* AuAg9InSn (P4mm, tetragonal), -2% uniaxial strain along [001]: r2SCAN density of electronic states g(E) within roughly 0.4 eV on either side of the Fermi level 0.276 states/eV per atom, energy relative to the unstrained structure 1.700 meV per atom, longitudinal stress in uniaxial tension (+) or compression (−) -1.237 GPa
* Cr3Si (trichromium silicide) (Fm-3m, cubic): MACE-MPA-0 (machine-learned potential) atomic volume 11.4 Å3/atom [experiment: Cr3Si (Pm-3n): volume 11.81 Å³/atom (diffraction)]
* spinel CdGa2O4 (Fd-3m): SevenNet-0+D3(BJ) (machine-learned potential) modulus of rigidity (Hill average) 48.04 GPa, Young's modulus (Voigt–Reuss–Hill average) 131.7 GPa, elastic stiffness c11 199.8 GPa, elastic stiffness c12 153.7 GPa, elastic stiffness c44 78.16 GPa, ν_VRH 0.370
* BiSc2N3 (Immm): PET-MAD-S 1.6+D3(BJ) (machine-learned potential) lowest zone-center optical phonon frequency (negative if imaginary) 98.84 cm-1
* hexagonal GeSb4Te7 (P-3m1): rev-vdW-DF2 (remark: without LO-TO splitting) ω_max(Γ) 163 cm-1
* KB2C6 (Amm2, orthorhombic), +1.5% uniaxial strain along [010]: PBE atomic volume 14.2 Å3/atom
* MgZn5Se3Te3 (P3m1): PBEsol atomic volume 25.9 Å3/atom
* Au2Bi2PNCl2 (R3m, rhombohedral), at 4.5 GPa: vdW-DF-C09 density of electronic states g(E) within roughly 0.2 eV on either side of the Fermi level 0.365 states/eV per atom
* HfWN2 (P4/mmm, tetragonal): PBEsol formation energy per atom -0.91 eV/atom
* stannite silver zinc tin sulfide, +0.8% biaxial strain in the (100) plane: PBEsol unit-cell edge length c 11.98 Å, D_calc 4.910 g cm⁻³, mean NN distance 2.395 Å, minimum first-shell distance around Zn 2.345 Å, longest Zn–X distance (X = first-shell neighbor) 2.345 Å, εzz (z normal to the (100) plane) -1.232 % [experiment: unstrained Ag2ZnSnS4 (pirquitasite, I-4): density 4.822 g/cm³ (X-ray density, natural mineral); unstrained Ag2ZnSnS4 (pirquitasite, stannite type, I-42m): a = 5.786, c = 10.829 Å]
* SrAl4 (I4/mmm, tetragonal): r2SCAN atomic volume 22.2 Å3/atom
* HgZnTe2 (P3m1), on the lattice of CdZnTe2: LDA lowest zone-center optical phonon frequency (negative if imaginary) 26.30 cm-1
* LiMnS2 (R-3m, rhombohedral): PBE (remark: not the ground state) magnetic moment per atom 1.00 μB/atom
* ZrMoN2 (P-6m2, hexagonal): PBE formation energy per atom -0.91 eV/atom
* CoNi3Si8 (C2/m), +2% uniaxial strain along [010]: LDA atomic volume 12.7 Å3/atom
* ordered AgGaSe1.5Te0.5 (P3m1, trigonal), on the lattice of In2Ga2Se3Te: PBE+D3(BJ) mean NN distance 2.538 Å, Ag-site bond length averaged over the 4 nearest neighbours 2.511 Å